Q: What does MACE-MPA-0 (machine-learned potential) give for HfZr2NbO8 in R-3m, No. 166?
A: The bulk modulus is 252 GPa.

Task: estimate the DFT-PBE result for ordered InP0.5Sb0.5 in P-4m2, No. 115.
Answer: bulk modulus 46 GPa

Task: estimate the MACE-MPA-0 (machine-learned potential) result for TaNiSi4 in R-3m.
Answer: bulk modulus 142 GPa

Q: What does DFT-PBEsol give for CuAu-I In0.5Al0.5As?
A: The bulk modulus is 64 GPa.

Q: What does PET-MAD-S 1.6 (machine-learned potential) give for HfWO4 in P21?
A: The bulk modulus is 202 GPa.

In the lab, H2CdO2 (P-3m1) shows a bulk modulus of 37.6 GPa (powder, 300 K, X-ray diffraction in a diamond anvil cell).
Task: estimate the vdW-DF-C09 result for H2CdO2 in P-3m1, No. 164.
Answer: bulk modulus 62 GPa

Task: estimate the MACE-MPA-0 (machine-learned potential) result for ZrSi2-type HfSi2.
Answer: bulk modulus 153 GPa

Task: estimate the PET-OMat-S+D3(BJ) (machine-learned potential) result for Cs2SrZnBr6 in I4/m.
Answer: bulk modulus 24 GPa

Q: What does MACE-MPA-0 (machine-learned potential) give for AlB2N2P in P3m1, No. 156?
A: The bulk modulus is 195 GPa.

Task: estimate the PET-OMat-S (machine-learned potential) result for K2Mg2SbBi in P4mm, No. 99.
Answer: bulk modulus 20 GPa

Q: What does PET-OMat-S (machine-learned potential) give for Ca3Ag3PBi2 in P-6?
A: The bulk modulus is 49 GPa.

Experiment gives SnSe (alpha-SnSe, GeS type, orthorhombic Pnma) a bulk modulus of 31.1 GPa (synchrotron powder XRD in DAC).
Q: What does DFT-r2SCAN give for NaCl-type SnSe?
A: The bulk modulus is 54 GPa.

Task: estimate the PET-OMAD-S (machine-learned potential) result for ordered Sn0.2Ge0.1Si0.7 in R3m, No. 160.
Answer: bulk modulus 71 GPa

Q: What does DFT (LDA) give for ordered SnSe0.5Te0.5 in P4/mmm, No. 123 (at 1.5 GPa)?
A: The bulk modulus is 60 GPa.

Task: estimate the MACE-MPA-0 (machine-learned potential) result for Hf2TaNiSi4 in Pm, No. 6.
Answer: bulk modulus 164 GPa

Task: estimate the GFN1-xTB (tight binding) result for ordered AlP0.5As0.5 in R3m, No. 160 (on the lattice of Ga2PAs).
Answer: bulk modulus 46 GPa